Q: What does PBEsol+DMFT at 600 K give for trigonal BaMnO2 (space group P3_121, #152) (double counting: following, kelvin: 600)?
A: The magnetic-ion contribution to the states at the poorer edge of the DMFT gap (0 if there is no gap or a wide band sets it) is 8 % and the DMFT lasting moment m averaged over the Mn sites is 4.7 Bohr magnetons.

Q: What does r²SCAN+U give for Fe4V3O13 (space group Cm)?
A: The volume is 26.0 Å3/atom.

Q: What does r²SCAN+U give for rhombohedral CsTlFe2O4 (space group R-3, #148)?
A: The net magnetic moment μ is 0.00 μB per atom.

Task: estimate the PBE+U result for LiMn2Cr3O8 (space group R3m) (remark: the magnetic order is undecided).
Answer: net magnetic moment μ 1.21 μB per atom

Task: estimate the r²SCAN result for KCrS2 (space group Fd-3m).
Answer: volume 20.1 Å3/atom
In the lab, KCrS2 (R-3m) shows a volume of 19.99 Å³/atom (diffraction).

Task: estimate the PBE result for Ti3C (space group P-3m1).
Answer: formation enthalpy -0.44 eV atom⁻¹

Task: estimate the r²SCAN+rVV10 result for Ca4CdSb4 (space group Cmce).
Answer: volume 29.2 Å3/atom

Task: estimate the PBE result for L21 Co2FeSi.
Answer: formation enthalpy -0.35 eV atom⁻¹
When it is measured, the formation enthalpy is -154 kJ/mol, or -0.398 eV/atom (powder, 298 K, high-temperature direct synthesis calorimetry).